Benchmark for Mg3Pb3P2TeO14 (P321)

### Lattice constant c
| source | value | notes |
|---|---|---|
| HSE06 | 5.221 Å | calculated |
| r²SCAN | 5.218 Å | calculated |
| expt. | 5.216 Å | trigonal, X-ray diffraction |
| expt. | 5.213 Å | trigonal, polycrystal |

### Lattice constant a
| source | value | notes |
|---|---|---|
| HSE06 | 8.458 Å | calculated |
| r²SCAN | 8.424 Å | calculated |
| expt. | 8.407 Å | trigonal, X-ray diffraction |

### Volume
| source | value | notes |
|---|---|---|
| r2SCANh | 13.86 Å³/atom | calculated |
| r²SCAN | 13.94 Å³/atom | calculated |
| r2SCAN+rVV10 | 13.74 Å³/atom | calculated |
| expt. | 13.88 Å³/atom | 296 K, diffraction |